DFT results

Formula & Space group & System & Theory & Remark & Result & measured \\
\hline
half-Heusler TiPdGe & - & - & DFT (LDA) & - & volume 16.5 Å³/atom & TiPdGe (P-62m): volume = 15.52 Å³/atom (293 K, diffraction) \\
triclinic As2SnTeSe4 & P1 & - & evGW0@r2SCAN & - & calculated band gap 1.62 eV & - \\
monoclinic BaTeH6 & C2 & - & DFT (r2SCAN) & without LO-TO splitting & top optical phonon 1855 cm-1 & - \\
orthorhombic ordered Hf2In0.5Ga0.5 & Cmmm & ε_[010] = +2.4%, uniaxial & WC & - & calculated band gap 0.00 eV & - \\